{"formula": "AlB2-type ScB2", "sg": "P6/mmm", "case": "+2% uniaxial strain along [11-20]", "xc": "r2SCAN", "calculated energy gap [eV]": 0.00, "measured": "unstrained ScB2 (P6/mmm): band gap = 0 eV (a metal, no gap)"}
{"formula": "HfMoO5", "sg": "Pm", "xc": "HSE06@PBE", "calculated energy gap [eV]": 2.33}
{"formula": "Cd3S2Se", "sg": "P2/m", "xc": "r2SCAN", "calculated energy gap [eV]": 0.20}
{"formula": "MgCd2ZnSe4", "sg": "P3m1", "xc": "PBE+D4", "calculated energy gap [eV]": 1.00}
{"formula": "GaB5P6", "sg": "P31m", "xc": "HSE06@PBE", "calculated energy gap [eV]": 1.70}
{"formula": "Cs2GeCl3I3", "sg": "R3m", "case": "+1.5% uniaxial strain along [0001]", "xc": "HSE06", "calculated energy gap [eV]": 1.09}
{"formula": "Ca3SiS", "sg": "Imma", "xc": "PBEsol", "calculated energy gap [eV]": 0.60}
{"formula": "BiPb", "sg": "R-3m", "xc": "PBEsol", "calculated energy gap [eV]": 0.00}
{"formula": "ordered Ba0.5Sr0.5ZrO3", "sg": "P4/mmm", "case": "+2% biaxial strain in the (001) plane", "xc": "RPBE", "calculated energy gap [eV]": 3.18}
{"formula": "Hf2Au", "sg": "I4/mmm", "case": "+4.5% biaxial strain in the (001) plane", "xc": "WC", "calculated energy gap [eV]": 0.00}
{"formula": "ordered Sn0.875Si0.125", "sg": "P3m1", "case": "+1.5% biaxial strain in the (0001) plane", "xc": "r2SCAN", "calculated energy gap [eV]": 0.00}
{"formula": "RbSO2F", "sg": "P2_1/m", "case": "+2% biaxial strain in the (001) plane", "xc": "PBEsol+D3", "calculated energy gap [eV]": 3.74}
{"formula": "La2VMnS6", "sg": "Fm-3m", "xc": "LDA", "remark": "not the ground state", "calculated energy gap [eV]": 0.00}
{"formula": "ordered Hf0.25Zr0.5Ti0.25O2", "sg": "C222", "case": "+1.6% uniaxial strain along [001]", "xc": "r2SCAN", "calculated energy gap [eV]": 3.40}
{"formula": "TaPO5", "sg": "C2/c", "case": "-3.6% biaxial strain in the (100) plane, other dimensions held", "xc": "HSE06@PBE", "calculated energy gap [eV]": 5.71}
{"formula": "K2Te3", "sg": "Pnma", "case": "+3.6% shear strain between [010] and [001]", "xc": "PBE0", "calculated energy gap [eV]": 2.08}
{"formula": "SrZrO2I2", "sg": "P4mm", "xc": "HSE06@PBE", "calculated energy gap [eV]": 2.26}
{"formula": "Au5Pd3Sn8", "sg": "P-3m1", "case": "on the lattice of Au5Cu3Sn8", "xc": "PBE", "calculated energy gap [eV]": 0.00}
{"formula": "cinnabar-type HgSe", "case": "+3% biaxial strain in the (10-10) plane", "xc": "GW (G0W0 from PBE)", "calculated energy gap [eV]": 1.14, "measured": "unstrained HgSe (F-43m): band gap = 0.0 eV (zero-gap material)"}
{"formula": "ScCuSTe", "sg": "Pmm2", "case": "-3% uniaxial strain along [001], other dimensions held", "xc": "HSE06", "remark": "doubtful: the gap is so narrow that the bands may be crossed or inverted", "calculated energy gap [eV]": 0.14}
{"formula": "Sb2O3", "sg": "Pccn", "case": "+3% biaxial strain in the (001) plane", "xc": "HSE06@PBE", "calculated energy gap [eV]": 3.17, "measured": "unstrained Sb2O3 (Pccn): band gap = 3.32 eV (powder, UV-Vis diffuse reflectance)"}
{"formula": "BaAl2HfO6", "sg": "R32", "case": "at 12 GPa", "xc": "GW (G0W0 from PBE)", "calculated energy gap [eV]": 4.81}
{"formula": "MgO", "sg": "Fm-3m", "case": "+2.4% biaxial strain in the (001) plane, other dimensions held", "xc": "SCAN", "calculated energy gap [eV]": 5.19, "measured": "unstrained MgO (magnesia, Fm-3m): band gap = 7.8 eV"}
{"formula": "Ag6MgO4", "sg": "P6_3mc", "xc": "PBE+D3(BJ)", "calculated energy gap [eV]": 0.00}